Calculations on orthorhombic CrFe₂ (No. 69) (+0.5% equibiaxial strain in (001)) with SevenNet-l3i5 (machine-learned potential) (remark: doubtful: it relaxed to a cell whose proportions differ from the given one's by over 8%) yield a mean atomic volume of 11.2 Å^3/atom. Calculations on cubic ScAlO₃ (No. 221) with r2SCAN yield a mean atomic volume of 9.4 Å^3/atom. Measurements on ScAlO3 (Pnma) find a volume of 9.30 Å³/atom (293 K, diffraction). Calculations on cubic LiPt (No. 221) with PBE yield a mean atomic volume of 12.8 Å^3/atom. Measurements on LiPt (P-6m2) find a volume of 13.62 Å³/atom (diffraction). With MS2, we obtain for In2AlGaN4 (Cm) (remark: doubtful: the cell isn't fully relaxed) a mean atomic volume of 13.0 Å^3/atom. Calculations on tetragonal Bi₂Te (No. 129) with rev-vdW-DF2 yield a mean atomic volume of 31.5 Å^3/atom. With AM05, we obtain for rhombohedral ordered Cd₀.₅Hg₀.₅S (No. 160) a mean atomic volume of 25.0 Å^3/atom. Calculations on cubic NaAg₃Li₄S₄ (No. 215) (-1% equibiaxial strain in (001)) with CHGNet 0.3.0 (machine-learned potential) yield a mean atomic volume of 18.5 Å^3/atom. Calculations on orthorhombic Mo₇Rh (No. 38) with MACE-MPA-0 (machine-learned potential) yield a mean atomic volume of 15.7 Å^3/atom. Calculations on tetragonal Zr₂NbN₃ (No. 139) with SevenNet-0 (machine-learned potential) yield a mean atomic volume of 12.0 Å^3/atom. Calculations on rhombohedral RbLaAsCl (No. 160) (+1% equibiaxial strain in (0001)) with PBEsol yield a mean atomic volume of 33.1 Å^3/atom. Calculations on orthorhombic YSc₃AlN₅ (No. 44) (-1.2% equibiaxial strain in (010)) with PBEsol yield a mean atomic volume of 11.1 Å^3/atom. Calculations on trigonal ordered AlP₀.₅As₀.₅ (No. 156) with LDA yield a mean atomic volume of 21.3 Å^3/atom. Calculations on bcc Pt with GFN1-xTB (tight binding) yield a mean atomic volume of 17.2 Å^3/atom. Experimentally, Pt (Fm-3m) has a volume of 15.08 Å³/atom (diffraction). With PBEsol, we obtain for monoclinic Pt₄S₃Se₃Te₂ (No. 6) (-0.8% [010] uniaxial strain) a mean atomic volume of 20.5 Å^3/atom. With PBEsol, we obtain for trigonal InAlPSb (No. 156) (+2.25% equibiaxial strain in (112̄0)) a mean atomic volume of 28.0 Å^3/atom. With PBEsol, we obtain for monoclinic ZrVSiGe (No. 6) a mean atomic volume of 15.8 Å^3/atom.